DFT results

1. rhombohedral LaIn₂Te₄ in R3̄m: rev-vdW-DF2 ρ 5.45 g cm⁻³, decomposition energy (negative if stable) 137 meV per atom, DOS at EF 0.48 per eV per atom
2. monoclinic TaOI₂ in C2/m: optB86b-vdW volume 27 Å³/atom; vs expt.: volume = 26.61 Å³/atom (293 K, diffraction)
3. rhombohedral La₄As₃S in R3̄m: r2SCAN+rVV10 calculated energy band gap 0.0 eV
4. tetragonal indium sulfide in I4₁md: r2SCAN+rVV10 formation energy from the elements -0.7 eV atom⁻¹; vs expt.: In2S3 (SOL-A): formation enthalpy = -85 kcal/mol (298 K)
5. Cu2MnSiTe4 in I-42m: r2SCAN+rVV10 magnetic moment per atom 0.0 μB per atom
6. monoclinic MgZr₅N₆ in C2/m: GGA-PBEsol ρ 6.75 g cm⁻³, decomposition energy (negative if stable) 10 meV per atom, DOS at EF 0.26 per eV per atom
7. triclinic Zn₁₅Hf₁₆TiO₄₈ in P1: r²SCAN (remark: the magnetic order is undecided) maximum atomic magnetic moment μ_max 1.10 Bohr magnetons, saturation magnetisation μ_0M_s 0.02 T, energy change from FM to the most stable non-FM ordering 0.0 meV per magnetic atom
8. (211) cubic Nb₃Al₂N surface in P4₁32, slab: large: BEEF-vdW, on RPBE's structures ΔE_ads of H* (DFT, BEEF-vdW) -0.95 eV
9. hexagonal NdPt₃Al₂ in P6/mmm: PBEsol, harmonic PBEsol frequency of the lowest zone-center optical mode (imaginary given as negative) -31 cm⁻¹, highest Γ-point phonon frequency without LO-TO splitting (PBEsol) 388 cm⁻¹, minimum phonon wavenumber over wave vectors that double the unit cell (DFT-PBEsol, negative when imaginary) -16 cm⁻¹, PBEsol minimum phonon frequency ω_min (negative if imaginary, otherwise set to 0) -31 cm⁻¹, highest phonon frequency calculated with PBEsol 429 cm⁻¹
10. B2 NiGa in Pm3̄m: DFT-LDA ρ 9.30 g cm⁻³, decomposition energy (negative if stable) 39 meV per atom, DOS at EF 0.40 per eV per atom
11. tetragonal IrGa₃ in P4₂/mnm: r2SCANh magnetic moment per atom 0.0 μB per atom
12. rocksalt calcium oxide in Fm3̄m: r2SCAN0 formation energy from the elements -3.2 eV atom⁻¹; vs expt.: formation enthalpy = -634.9 kJ/mol (cubic, 298 K)